Within DFT (r2SCAN), orthorhombic Tc₂LaNaO₆ (Pmc2₁, No. 26) is found to have a largest atomic moment of 1.39 μB, a magnetisation of 0.00 T and a lead of parallel spins over the best other order of -300 meV per magnetic atom.
orthorhombic V₂TlS₄ (Imm2, No. 44) was studied in DFT (r2SCAN), where its largest atomic moment equals 1.01 μB, its magnetisation equals 0.00 T and its lead of parallel spins over the best other order equals -41 meV per magnetic atom.
orthorhombic CoTlCl₃ (Pnma, No. 62) was studied in hybrid DFT (HSE06), where its largest atomic moment equals 2.73 μB and its magnetisation equals 0.29 T.
Within DFT (r2SCAN), trigonal Rh₂RuFe₃ (P-3m1, No. 164) is found to have a largest atomic moment of 3.46 μB, a magnetisation of 1.98 T, a size of the spin polarisation at Fermi level of 30 % and a lead of parallel spins over the best other order of 38 meV per magnetic atom.
cubic RuMg₃ (Pm-3m, No. 221) was studied in DFT (r2SCAN), where its largest atomic moment equals 1.35 μB, its magnetisation equals 0.23 T, its size of the spin polarisation at Fermi level equals 38 % and its lead of parallel spins over the best other order equals 49.7 meV per magnetic atom.
monoclinic MoVPb₂O₆ (P2₁/c, No. 14) was studied in r2SCAN+U, where its largest atomic moment equals 1.02 μB, its magnetisation equals 0.00 T and its lead of parallel spins over the best other order equals -46 meV per magnetic atom.
Within DFT (r2SCAN), triclinic TaAgF₉ (P1, No. 1) (remark: the magnetic order is undecided) is found to have a largest atomic moment of 0.53 μB, a magnetisation of 0.07 T and a lead of parallel spins over the best other order of 0.0 meV per magnetic atom.
Within DFT (r2SCAN), CoIn2 (Fddd) (remark: the magnetic order is undecided) is found to have a largest atomic moment of 1.52 μB, a magnetisation of 0.00 T, a size of the spin polarisation at Fermi level of 0.0 % and a lead of parallel spins over the best other order of -9 meV per magnetic atom.
Within r2SCANh, NiTa3S6 (P63/mcm) is found to have a largest atomic moment of 1.38 μB, a magnetisation of 0.09 T and a lead of parallel spins over the best other order of 55 meV per magnetic atom.
CsK4FeO4 (I-4) was studied in DFT-PBE, where its largest atomic moment equals 3.36 μB, its magnetisation equals 0.00 T, its size of the spin polarisation at Fermi level equals 0.0 % and its lead of parallel spins over the best other order equals -17 meV per magnetic atom.
Ca2CrF6 (Imma) was studied in DFT-PBE, where its largest atomic moment equals 2.66 μB, its magnetisation equals 0.00 T and its lead of parallel spins over the best other order equals -274 meV per magnetic atom.
Within r2SCAN+rVV10, rhombohedral V₃ScO₆ (R3, No. 146) is found to have a largest atomic moment of 1.44 μB, a magnetisation of 0.00 T and a lead of parallel spins over the best other order of -5 meV per magnetic atom.
orthorhombic EuBa₂O₃ (Cmcm, No. 63) was studied in r2SCAN+rVV10 (remark: the magnetic order is undecided), where its largest atomic moment equals 6.61 μB, its magnetisation equals 0.73 T, its size of the spin polarisation at Fermi level equals 92 % and its lead of parallel spins over the best other order equals 0.0 meV per magnetic atom.
Within r2SCAN+U, SrCeScO4 (Cmc21) (remark: the magnetic order is undecided) is found to have a largest atomic moment of 0.93 μB, a magnetisation of 0.11 T and a lead of parallel spins over the best other order of 0.0 meV per magnetic atom.
Within DFT (r2SCAN), tetragonal TcSc₂O₅ (P4₂/m, No. 84) is found to have a largest atomic moment of 1.12 μB, a magnetisation of 0.00 T and a lead of parallel spins over the best other order of -205 meV per magnetic atom.
CrThSe3 (Pnma) was studied in DFT (r2SCAN), where its largest atomic moment equals 3.46 μB, its magnetisation equals 0.39 T and its lead of parallel spins over the best other order equals 7 meV per magnetic atom.
Within r2SCAN+U, triclinic ReNi₂Sr₆O₁₂ (P1, No. 1) (remark: the magnetic order is undecided) is found to have a largest atomic moment of 1.63 μB, a magnetisation of 0.04 T and a lead of parallel spins over the best other order of -2.7 meV per magnetic atom.
Within DFT (r2SCAN), monoclinic MoTaSr₂O₆ (C2/m, No. 12) is found to have a largest atomic moment of 1.49 μB, a magnetisation of 0.00 T and a lead of parallel spins over the best other order of -103 meV per magnetic atom.
Within r2SCAN+rVV10, KMnHO (Cmce) is found to have a largest atomic moment of 3.25 μB, a magnetisation of 0.00 T and a lead of parallel spins over the best other order of -402 meV per magnetic atom.
trigonal V₄TiO₆ (P-31m, No. 162) was studied in r2SCAN+U, where its largest atomic moment equals 2.11 μB and its magnetisation equals 0.00 T.
triclinic Ni₁₁Sr₄O₂₅ (P-1, No. 2) was studied in r2SCAN+rVV10, where its largest atomic moment equals 1.42 μB and its lead of parallel spins over the best other order equals -1 meV per magnetic atom.
rhombohedral CaAgKF₆ (R-3, No. 148) was studied in DFT (r2SCAN), where its largest atomic moment equals 0.99 μB, its magnetisation equals 0.00 T and its lead of parallel spins over the best other order equals -6 meV per magnetic atom.
NiMn2Cl6 (C2/m) was studied in r2SCAN+U, where its largest atomic moment equals 4.48 μB, its magnetisation equals 0.48 T and its lead of parallel spins over the best other order equals -30 meV per magnetic atom.
orthorhombic RuNiKF₇ (Imma, No. 74) was studied in DFT (r2SCAN) (remark: the magnetic order is undecided), where its largest atomic moment equals 1.69 μB, its magnetisation equals 0.00 T and its lead of parallel spins over the best other order equals -3 meV per magnetic atom.
VO (P3m1) was studied in r2SCAN+U, where its largest atomic moment equals 2.18 μB, its magnetisation equals 0.00 T and its lead of parallel spins over the best other order equals -312 meV per magnetic atom.
Within DFT (r2SCAN), Rb2MnS2 (P42/mcm) is found to have a largest atomic moment of 4.09 μB, a magnetisation of 0.00 T and a lead of parallel spins over the best other order of -161 meV per magnetic atom.
tetragonal PbCo₂Sc₂ (P4/mbm, No. 127) was studied in DFT (r2SCAN), where its largest atomic moment equals 1.45 μB, its magnetisation equals 0.24 T, its size of the spin polarisation at Fermi level equals 5 % and its lead of parallel spins over the best other order equals 3 meV per magnetic atom.
MnFe2CoB4 (Imm2) was studied in DFT (r2SCAN) (remark: the magnetic order is undecided), where its largest atomic moment equals 2.11 μB, its magnetisation equals 0.00 T, its size of the spin polarisation at Fermi level equals 0.0 % and its lead of parallel spins over the best other order equals -8 meV per magnetic atom.
K5Ni2O6 (C2/m) was studied in DFT (r2SCAN), where its largest atomic moment equals 1.84 μB, its magnetisation equals 0.00 T and its lead of parallel spins over the best other order equals -2 meV per magnetic atom.
rhombohedral TcMnBr₆ (R3, No. 146) was studied in DFT (r2SCAN) (remark: the magnetic order is undecided), where its largest atomic moment equals 4.44 μB, its magnetisation equals 0.10 T and its lead of parallel spins over the best other order equals -25 meV per magnetic atom.
tetragonal FeLaAs₂ (P4/nmm, No. 129) was studied in DFT (r2SCAN), where its largest atomic moment equals 3.06 μB, its magnetisation equals 0.43 T, its size of the spin polarisation at Fermi level equals 36 % and its lead of parallel spins over the best other order equals 2 meV per magnetic atom.
Within DFT (r2SCAN), monoclinic Cr₂MnS₄ (C2/m, No. 12) is found to have a largest atomic moment of 4.22 μB, a magnetisation of 0.00 T and a lead of parallel spins over the best other order of -3 meV per magnetic atom. Experiment gives Cr2MnS4 (Fd-3m) an ordered moment of 4.7 μB (powder, for Mn, 4.2 K, neutron diffraction) and a saturation moment per atom of 0.1857 μB (powder, 4.2 K, magnetisation).